* rhombohedral B2NP [R3m]: DFT (LDA) shear modulus (VRH average) 197.6 GPa, Young's modulus E in the Hill approximation 461.6 GPa, elastic stiffness coefficient c11 469.8 GPa, elastic stiffness coefficient c12 99.57 GPa, elastic stiffness coefficient c13 81.53 GPa, elastic stiffness coefficient c33 637.2 GPa
* Pb2HfTiO6 [P4/mmm], at 2 GPa: MACE-MPA-0 (machine-learned potential) V/N 13.4 Å³/atom
* rhombohedral thallium bismuth diselenide [R-3m]: DFT (r2SCAN) direction-averaged hole mass mh (harmonic mean) 0.169 m_0, Tm 1011 K [measured: melting point 720 °C]
* InBiCr2O6 [R3]: DFT-PBE total magnetic moment per atom 0.60 μB/atom
* trigonal AlGaNP [P3m1]: PBE+D3 V/N 15.9 Å³/atom
* zinc-blende gallium monoarsenide: DFT (LDA) E_f -0.32 eV per atom [measured: formation enthalpy -17 kcal/mol (298 K)]
* CsCl-type FeTi, +3.6% (001) biaxial strain, out-of-plane dimension fixed: DFT (r2SCAN) lowest zone-centre optic mode frequency (negative when imaginary) 221.6 cm-1
* wurtzite beryllium monosulfide: GW (G0W0@PBE) computed Eg^dir 6.657 eV
* monoclinic AlGaP2 [Cm]: r²SCAN+D3(BJ) V/N 20.1 Å³/atom
* Cs2ZnSeSO6 [R-3m], R-3m order with 100% unlike pairs: MACE-MPA-0 (machine-learned potential) E_f -1.53 eV per atom
* D022 Ga3Ta: DFT-PBEsol N(E) within ~0.2 eV of EF 0.203 states/eV per atom, avg. Fermi velocity vF 4.367 10⁵ m/s, directionally averaged bare plasma frequency 2.665 eV, basal-plane Drude plasma energy ħω_p 2.611 eV, intraband plasma energy for polarisation parallel to the c axis 2.770 eV, bulk resistivity × MFP, directional mean 35.72 10⁻¹⁶ Ω m²
* tetragonal CsLuO6Ti2 [P4/mmm]: MACE-MPA-0 (machine-learned potential) shear modulus (VRH average) 51.26 GPa, Young's modulus E in the Hill approximation 140.3 GPa, elastic stiffness coefficient c11 267.8 GPa, elastic stiffness coefficient c12 147.7 GPa, elastic stiffness coefficient c13 106.2 GPa, elastic stiffness coefficient c33 353.5 GPa
* monoclinic AsBiSb6Se12 [Pm], -0.5% isotropic strain within the (001) plane: PBE+D3(BJ) maximum first-shell bond length around bismuth 2.970 Å, perpendicular strain ε⊥ along the (001) normal 0.542 %
* GaAl2PAs2 [P3m1], at 1 GPa: DFT-PBEsol relative volume change -1.272 %
* cubic trimolybdenum silicide [Fm-3m]: DFT-PBE V/N 14.9 Å³/atom [measured: Mo3Si (Pm-3n): volume 14.58 Å³/atom (diffraction)]
* trigonal HfPt2SeTe5 [P3m1]: DFT (r2SCAN) (remark: doubtful: it includes the strain energy of another functional's geometry) E_f -0.68 eV per atom